Computed values

| Formula | Space group | System | Theory | Remark | Result | experiment |
|---|---|---|---|---|---|---|
| PtSn₄S₂Se₈ | P3m1 | - | r²SCAN | doubtful: it includes the strain energy of another functional's geometry | energy of formation -0.4 eV per atom | - |
| ordered Sr₀.₅Ca₀.₅TaO₃ | P4/mmm | - | SevenNet-0 (machine-learned potential) | - | lowest optical phonon at the zone centre (negative if imaginary) -81.80 cm⁻¹ | - |
| Mo3ReS8 | P-6m2 | -3.6% biaxial strain in the (0001) plane, other dimensions held | PBE+D3(BJ) | - | density of states within about 0.4 eV of the Fermi level 0.203 states/eV per atom; energy relative to the unstrained cell 35.55 meV/atom; mean in-plane stress, positive in tension -10.18 GPa | - |
| rock-salt RbCl | Fm-3m | - | GGA-PBE | without LO-TO splitting | top optical phonon 103 cm⁻¹ | RbCl (Fm-3m): highest zone-centre phonon = 118 cm⁻¹ (film, far-infrared transmission) |